[DFT-PBEsol] Ag4O5Te (I4): calculated band gap = 0.00 eV
[DFT-r2SCAN] AuLi8 intermetallic (I4/mmm): volume = 17.6 Å³/atom
[DFT-PBEsol] calcium niobium titanium oxide Ca3Nb2TiO9 (P-3m1): energy of formation = -2.95 eV/atom
[TASK] Cl6IP (P-421m): onset of strong absorption (10 per μm) = 4.594 eV, reflectance at 589 nm = 8.170 %, refractive index at 589 nm = 1.800, extinction coefficient at 589 nm = 0.000, refractive index at 193 nm = 1.466, extinction coefficient at 193 nm = 0.126
[TPSS] C2NbSi (P3m1): density of states within about 0.4 eV of the Fermi level = 0.384 states/eV per atom
[DFT-r2SCAN] Zr3Sn intermetallic (Cmcm): energy of formation = -0.40 eV/atom
[HSE12] SnPb2STe2 (C2/m), C2/m order: calculated band gap = 0.53 eV
[DFT-PBEsol] Rb2HfCl4Br2 (C2/m) (remark: doubtful): hole mass (harmonic mean over directions) = 1.464 m_e
[HSE12s+SOC] Ba4O6Sb (R-3c): density of states within about 0.4 eV of the Fermi level = 0.262 states/eV per atom
[rVV10] palladium niobium sulfide PdNb2S6 (C2/m), -2% uniaxial deformation along [010]: density of states within about 0.2 eV of the Fermi level = 0.171 states/eV per atom, energy relative to the unstrained cell = 3.772 meV/atom, uniaxial stress, positive in tension = -3.068 GPa
[WC] NbCo3Ni2 intermetallic (P4/mmm) (remark: doubtful: it includes the strain energy of another functional's geometry): energy of formation = 0.07 eV/atom
[DFT-HSE06] ordered LuAs0.25P0.75 (Pm-3m): calculated band gap = 0.00 eV
[MACE-MPA-0 (machine-learned potential)] WAgCoCu intermetallic (F-43m): lowest optical phonon at the zone centre (negative if imaginary) = 98.23 cm⁻¹
[DFT-HSE06] PtRh3Al4 (Im-3m) (remark: doubtful: the cell is unstable against strain in DFT): elastic constant C11 = 152.5 GPa, elastic constant C12 = 244.2 GPa, elastic constant C44 = 112.5 GPa
[vdW-DF-cx] CsLiZrF6 (P312), -3% biaxial strain in the (0001) plane: hole mass (harmonic mean over directions) = 2.352 m_e
[DFT-r2SCAN] MoP (P-6m2), -2% biaxial strain in the (11-20) plane: volume = 14.1 Å³/atom; vs observed: unstrained MoP (P-6m2): volume = 14.35 Å³/atom (diffraction)